Calculated properties

ordered In0.75Ga0.25Te (P3m1) by MACE-MPA-0+D3(BJ) (machine-learned potential) (remark: without LO-TO splitting) → highest phonon wavenumber at q = 0 (without LO–TO splitting) 228 cm⁻¹
magnesium germanium nitride (P3m1) by PBEsol+D3(BJ) (remark: without LO-TO splitting) → highest phonon wavenumber at q = 0 (without LO–TO splitting) 819 cm⁻¹
As2SeTe2 (R3m) by PET-OMAD-S+D3(BJ) (machine-learned potential) (remark: without LO-TO splitting) → highest phonon wavenumber at q = 0 (without LO–TO splitting) 204 cm⁻¹
Al2YLaO6 (R32), +3.6% uniaxial deformation along [11-20] by r²SCAN+D3(BJ) (remark: without LO-TO splitting) → highest phonon wavenumber at q = 0 (without LO–TO splitting) 759 cm⁻¹
SnTaBa2O6 (P4/mmm) by MACE-MPA-0 (machine-learned potential) (remark: without LO-TO splitting) → highest phonon wavenumber at q = 0 (without LO–TO splitting) 554 cm⁻¹
Al5InP6 (P3m1) by GFN1-xTB (tight binding) (remark: without LO-TO splitting) → highest phonon wavenumber at q = 0 (without LO–TO splitting) 407 cm⁻¹
InVO4 (Cmcm) by DFT-PBEsol (remark: without LO-TO splitting) → highest phonon wavenumber at q = 0 (without LO–TO splitting) 933 cm⁻¹ [observed: highest zone-centre phonon 918 cm⁻¹ (Raman)]
V2Ta3N5 (Amm2) by MACE-MPA-0 (machine-learned potential) (remark: without LO-TO splitting) → highest phonon wavenumber at q = 0 (without LO–TO splitting) 501 cm⁻¹
ordered Mg0.5Zn0.5O (P3m1), (11-20) biaxial strain, ε = +2% by DFT (LDA) (remark: without LO-TO splitting) → highest phonon wavenumber at q = 0 (without LO–TO splitting) 564 cm⁻¹
trichromium silicide (Pm-3n) by DFT-PBEsol (remark: without LO-TO splitting) → highest phonon wavenumber at q = 0 (without LO–TO splitting) 426 cm⁻¹
AlIn7P6As2 (Pm) by MACE-MPA-0+D3(BJ) (machine-learned potential) (remark: without LO-TO splitting) → highest phonon wavenumber at q = 0 (without LO–TO splitting) 411 cm⁻¹
Ba3P (P6_3/mcm), at a pressure of 4 GPa by DFT-PBEsol (remark: without LO-TO splitting) → highest phonon wavenumber at q = 0 (without LO–TO splitting) 270 cm⁻¹
Al4InAsSb4 (R3m) by MACE-MPA-0 (machine-learned potential) (remark: without LO-TO splitting) → highest phonon wavenumber at q = 0 (without LO–TO splitting) 312 cm⁻¹
ordered Ti0.5Zr0.5O2 (I-4m2) by DFT-PBE (remark: without LO-TO splitting) → highest phonon wavenumber at q = 0 (without LO–TO splitting) 636 cm⁻¹ [observed: Ti0.5Zr0.5O2 (zirconium titanate, Zr/Ti disordered, Pbcn): highest zone-centre phonon 790 cm⁻¹ (powder, Raman spectroscopy)]
HT-lithium cobaltate by PET-MAD-S 1.6 (machine-learned potential) (remark: without LO-TO splitting) → highest phonon wavenumber at q = 0 (without LO–TO splitting) 601 cm⁻¹ [observed: highest zone-centre phonon 595 cm⁻¹ (rhombohedral layered, Raman spectroscopy)]
alpha-titanium, (0001) biaxial strain, ε = -0.5% by DFT-PBE (remark: without LO-TO splitting) → highest phonon wavenumber at q = 0 (without LO–TO splitting) 180 cm⁻¹